Within optPBE-vdW, Nb substituting for Pt in Sr3CuPtO6 (space group C2/c) (1 in 4) (remark: not the ground state) is found to have a total spin magnetic moment of the cell of 3 μ_B and a largest local spin magnetic moment μ_spin of 0.502 μ_B.
The (100) surface plane of MgTiIrPt (space group I-4m2) (10.3 Å film) was studied in r2SCAN, where its density of states within about 0.2 eV of the Fermi energy equals 0.706 states/eV per atom.
Within PET-OMAD-S (machine-learned potential), Ca8Pd6CuAg (space group Fmm2) is found to have a formation energy per atom of -0.53 eV per atom.
TaNbNi2Al4 (space group Cm) was studied in r²SCAN+SOC, where its density of states within about 0.4 eV of the Fermi energy equals 0.712 states/eV per atom.
Within PBEsol+DMFT, CaCu6O8 (space group Fm-3m) is found to have a largest long-lived d-shell local moment in the paramagnetic state of 0.377 μ_B and a largest instantaneous d-shell magnetic moment of 0.881 μ_B.
Within HSE06, a neutral oxygen vacancy in RaCoO6At (space group P312) (27-atom cell) is found to have a theoretical energy of the lowest unoccupied state relative to the highest occupied state of 1.516 eV.
Within r2SCAN, a neutral oxygen vacancy in Ba4GaO (space group Pmn2_1) (24-atom cell, from the pure elements) is found to have a defect formation energy of 5.42 eV.
The (10-10) surface plane of CaCuSn (space group P-62m) (12.7 Å film) was studied in vdW-DF3-opt2 (remark: doubtful: it includes the strain energy of another functional's geometry), where its surface energy equals 1.02 J/m².
The (001) surface plane of TiPd4 (space group I4/m) (3.8 Å film) was studied in HSE06 (remark: doubtful: it includes the strain energy of another functional's geometry), where its surface energy equals 1.57 J/m².
Within r2SCAN, the (110) surface plane of half-Heusler ZrPdGe (10.8 Å film) (remark: doubtful) is found to have a surface energy of 2.03 J/m².
Hf3Sn5B4N4 (space group Cm) was studied in PBEsol, where its atomic volume equals 15.6 Å³/atom.
Mg4MnNi7 (space group C222_1) (middle pair) was studied in MS1, where its density of states within about 0.4 eV of the Fermi energy equals 0.779 states/eV per atom and its largest local spin magnetic moment μ_spin equals 3.509 μ_B.
Within HSE12s, MgAl11N8As4 (space group Cm) (close pair) is found to have a density of states within about 0.4 eV of the Fermi energy of 0.069 states/eV per atom.
A two-dimensional (2D) nanosheet of CaTlBr3 (space group P2_1/m) (1 layer) was studied in rVV10, where its hole eff. mass (directional harmonic avg.) equals 1.418 m₀.
HfTi2N (space group Cmmm) was studied in MACE-MPA-0 (machine-learned potential), where its arithmetic mean of the Voigt and Reuss shear moduli equals 73.15 GPa, its E_VRH equals 188.3 GPa, its Poisson's ratio (Voigt–Reuss–Hill average) equals 0.287, its isotropic aggregate VP equals 5.536 km s⁻¹, its aggregate shear-wave velocity VS equals 3.026 km s⁻¹ and its θD^el equals 407.6 K.
Within r²SCAN+SOC, a neutral strontium vacancy in SrAlSi2 (space group P-3m1) (32-atom cell) is found to have a density of states within about 0.4 eV of the Fermi energy of 0.220 states/eV per atom.
Substitutional hafnium on the zirconium site (site 1 of 4) in Zr5Ti3N8 (space group Cmm2) (1 in 10) was studied in r²SCAN+SOC (remark: doubtful: it includes the strain energy of another functional's geometry), where its substitutional energy equals -0.06 eV.
KNaCu2Te2 (space group P-3m1) was studied in PBEsol+D3(BJ), where its electron effective mass equals 0.09 m₀.
Pt3Cu4Al (space group R3m) was studied in PET-OMAD-S (machine-learned potential), where its elastic stiffness constant C44 equals 46.51 GPa, its Poisson's ratio (Voigt–Reuss–Hill average) equals 0.341, its isotropic aggregate VP equals 4.459 km s⁻¹, its aggregate shear-wave velocity VS equals 2.189 km s⁻¹ and its θD^el equals 308.6 K.
Within r2SCAN, a neutral Pt-on-Ag antisite in HfPt6Ag (space group P4/mmm) (32-atom cell, from the pure elements) is found to have a defect formation energy of 0.07 eV.
Neutral antisite plutonium on the aluminum sublattice in PuAl3 (space group Pm-3m) (32-atom cell) was studied in PBEsol (remark: not the ground state), where its average outward movement of the atoms coordinating the defect site equals 0.044 Å and its maximum displacement of a host atom from its unrelaxed position equals 0.113 Å.
Substitutional rhenium on the tantalum site (site 3 of 3) in 4Ha-TaSe2 (1 in 12) was studied in PET-OMAD-S (machine-learned potential) (remark: doubtful: it includes the strain energy of another functional's geometry), where its substitutional energy equals 0.96 eV.
Within PBEsol, Cu substituting for Cd in Mg2Cd2Se3Te (space group C2) (8.33% Cu) is found to have a total spin magnetic moment of the cell of 0.997 μ_B and a largest local spin magnetic moment μ_spin of 0.262 μ_B.
Within PBEsol+DMFT, a two-dimensional (2D) nanosheet of 1T-PdSe2 (space group P-3m1) (1 layer) is found to have a theoretical VBM–CBM gap of 0.63 eV. Measurements on PdSe2 (puckered pentagonal layered, Pbca) find a band gap of 0.59 eV (few layers, film, 15 layers, 300 K, optical absorption).
A neutral Mg vacancy in Mg2La3In4 (space group C2/m) (36-atom cell) was studied in PBEsol, where its density of states within about 0.4 eV of the Fermi energy equals 0.718 states/eV per atom.
Within GAM, the (11-20) surface plane of TiNbAlN (space group P-6m2) (7.5 Å film) is found to have a density of states within about 0.2 eV of the Fermi energy of 0.729 states/eV per atom.
Within HSE06, a neutral phosphorus vacancy (4-fold site) in Y2Cu2P3 (space group P-1) (28-atom cell, from the pure elements) (remark: doubtful: it includes the strain energy of another functional's geometry) is found to have a defect formation energy of 3.13 eV.
A (001)-oriented film of FeNi2 (about 9 Å thick, with Pt for the outermost Fe) was studied in HSE06 (remark: doubtful), where its vacuum work function equals 4.70 eV.
Na2Ba2UO2S4 (space group P-1) was studied in HSE06, where its theoretical largest gap near EF equals 2.699 eV and its theoretical energy of the lowest unoccupied state relative to the highest occupied state equals 2.699 eV.
Within LDA, a neutral native gallium interstitial in YPdGa2Al4 (space group P4/mmm) (32-atom cell, from the pure elements) (remark: doubtful: it includes the strain energy of another functional's geometry) is found to have a defect formation energy of 1.65 eV.
Within MGGAC, substitutional bismuth on the sulfur site (site 2 of 3) in MoVS3Se (space group Pmm2) (1 in 12) is found to have a density of states within about 0.4 eV of the Fermi energy of 0.492 states/eV per atom.
Within PBEsol+SOC, a two-dimensional (2D) nanosheet of OsO2Cl2 (space group I4/mmm) (3 layers) (remark: doubtful) is found to have a density of states within about 0.2 eV of the Fermi energy of 0.864 states/eV per atom and a largest local spin magnetic moment μ_spin of 0.056 μ_B.